Cs2Cu6S2TeSe (space group Cm) by PBEsol → directional harmonic mean hole mass ⟨1/m_h*⟩⁻¹ 0.554 m_0, formation energy referenced to the P3m1 phases of CsCu3SSe and CsCu3STe 2.416 meV atom⁻¹
FrLiAg2S2 (space group C2/m) by WC → directional harmonic mean hole mass ⟨1/m_h*⟩⁻¹ 0.786 m_0
Ba2O9PbZr3 (space group C2, no. 5) by TASK (remark: doubtful) → directional harmonic mean hole mass ⟨1/m_h*⟩⁻¹ 1.484 m_0
scandium(III) telluride (space group R-3, no. 148) by SCAN+rVV10 → directional harmonic mean hole mass ⟨1/m_h*⟩⁻¹ 0.204 m_0
AuGaZr (space group F-43m, no. 216) by r2SCAN+D3(BJ)-ATM → directional harmonic mean hole mass ⟨1/m_h*⟩⁻¹ 0.557 m_0
alpha-SnSe (space group Pnma) by MS2 → directional harmonic mean hole mass ⟨1/m_h*⟩⁻¹ 0.304 m_0; vs experiment: hole mass = 0.2 m_e (orthorhombic Pnma (layered, black-phosphorus-like), Shubnikov-de Haas oscillations)
BaS3Sn (space group C2/m, no. 12) by PBEsol → directional harmonic mean hole mass ⟨1/m_h*⟩⁻¹ 0.998 m_0, median optical transition energy E_med 5.427 eV
Al2AsGaSb2 (space group Cm, no. 8) by N12 → directional harmonic mean hole mass ⟨1/m_h*⟩⁻¹ 0.151 m_0, arithmetic mean of the Voigt and Reuss shear moduli 35.16 GPa, Hill Young's modulus E_H 88.03 GPa, ν (Hill average) 0.252, empirically estimated Vickers hardness 5.309 GPa
Bi2SSb2Te5 (space group P2/m, no. 10) by r2SCAN+D3(BJ) → directional harmonic mean hole mass ⟨1/m_h*⟩⁻¹ 0.119 m_0
CdI2-type calcium iodide (space group P-3m1, no. 164) by MGGAC → directional harmonic mean hole mass ⟨1/m_h*⟩⁻¹ 1.028 m_0
AgClHgS (space group Pmma, no. 51) by AM05 (remark: doubtful) → directional harmonic mean hole mass ⟨1/m_h*⟩⁻¹ 1.129 m_0
F12NiV2 (space group P-1, no. 2), two-dimensional crystal, 2 layers by HISS (remark: doubtful) → directional harmonic mean hole mass ⟨1/m_h*⟩⁻¹ 6.442 m_0
Ca2Pb4SSe3Te2 (space group Pmmm, no. 47) by r2SCAN-L (remark: doubtful) → directional harmonic mean hole mass ⟨1/m_h*⟩⁻¹ 0.187 m_0
W2Mo3Se10 (space group Cm), sheet, 1 layer by r2SCAN+D3(BJ) → directional harmonic mean hole mass ⟨1/m_h*⟩⁻¹ 0.525 m_0
Cu2SnCl6 (space group R3) by r2SCAN+rVV10 (remark: doubtful) → directional harmonic mean hole mass ⟨1/m_h*⟩⁻¹ 3.632 m_0
BaBiFS2 (space group P4/nmm, no. 129) by r2SCAN+SOC → directional harmonic mean hole mass ⟨1/m_h*⟩⁻¹ 0.325 m_0